KZnP (space group P6₃/mmc), +2% biaxial strain parallel to (0001), zero out-of-plane strain by PBE+D4 → calculated minimum direct band gap 0.830 eV
KZn₂BO₃Cl₂ (space group R32), +1.6% (0001) biaxial strain by HSE06@PBE → calculated minimum direct band gap 6.000 eV
alpha-SnS (space group Pnma), +2.4% (100) biaxial strain by HSE06@PBE → calculated minimum direct band gap 1.670 eV [expt.: unstrained SnS (orthorhombic alpha, Pnma): smallest direct gap 1.5 eV]
In₈Te₃Se₃S₂ (space group P3m1), [11̄00]–[0001] shear strain: +4.5% by HSE06 → calculated minimum direct band gap 0.688 eV
CdSn₂O₅ (space group Cmcm), -3% (001) biaxial strain by PBE0 → calculated minimum direct band gap 3.041 eV
Cs₂Au₂I₃Cl₃ (space group Fmm2) by HSE06@PBE → calculated minimum direct band gap 1.069 eV
AsSbSeTe2, sheet by PBE → calculated minimum direct band gap 0.852 eV
Li₂O (space group Fm3̄m), +2.4% (110) biaxial strain by PBEsol → calculated minimum direct band gap 4.979 eV
wurtzite AlSb by HSE06@PBE → calculated minimum direct band gap 1.496 eV [expt.: AlSb (zincblende, F-43m): smallest direct gap 2.39 eV (at zone centre, extrapolated to 0 K)]
WTe₂, two-dimensional crystal by HSE06 → calculated minimum direct band gap 1.528 eV
cubic PbZrO3 (space group Pm-3m), started as Pm-3m by HSE06@PBE → calculated minimum direct band gap 3.499 eV
TlGaTe2 (space group I4/mcm), on the lattice of TlInTe2 by LDA (remark: doubtful: the gap is so narrow that the bands may be crossed or inverted) → calculated minimum direct band gap 0.396 eV
HfSiC2 (space group P3m1), on the lattice of TiSiC2 by r2SCAN → calculated minimum direct band gap 1.384 eV
CsRbSr₂Cl₆ (space group Amm2), +1% biaxial strain parallel to (001), zero out-of-plane strain by HSE06@PBE → calculated minimum direct band gap 6.550 eV
In2GaAlP4 (space group I-4) by rVV10 → calculated minimum direct band gap 1.404 eV
CuGaCl₄ (space group Cmmm), 6 GPa by rev-vdW-DF2 → calculated minimum direct band gap 0.215 eV
ordered Zr₀.₅Ti₀.₅O₂ (space group Cmmm), +2% biaxial strain parallel to (001), zero out-of-plane strain by PBEsol → calculated minimum direct band gap 2.137 eV [expt.: unstrained Zr0.5Ti0.5O2 (alloy, Pbcn): band gap 3.65 eV (diffuse reflectance at room temperature)]
Cs2PtF6 (space group P-3m1) by HSE06 → calculated minimum direct band gap 4.810 eV
MoO₃-II, [010] axis strained uniaxially by +1.6% by HSE06@PBE → calculated minimum direct band gap 4.198 eV [expt.: MoO3 (orthorhombic alpha-MoO3, Pnma): smallest direct gap 3.2 eV (nanostructure, diffuse reflectance spectroscopy)]
K2NiF4-type Sr₂SnO₄ (space group I4/mmm), +2% biaxial strain parallel to (100), zero out-of-plane strain by B3LYP → calculated minimum direct band gap 4.861 eV [expt.: unstrained Sr2SnO4 (Cmce): optical gap 4.6 eV (roughly, at an unstated temperature, by optical absorption)]
Ba₂LiScO₄ (space group P4/mmm), -0.5% (001) biaxial strain by PBEsol → calculated minimum direct band gap 1.869 eV
CsAuSe (space group Cmcm) by PBEsol → calculated minimum direct band gap 1.861 eV
rutile HfO₂ (space group P4₂/mnm) by B3LYP → calculated minimum direct band gap 5.945 eV [expt.: HfO2 (phase not stated): smallest direct gap 5.9 eV]
MgCd₂ZnS₄ (space group P3m1), [112̄0] axis strained uniaxially by -3.6% by PW91 → calculated minimum direct band gap 1.505 eV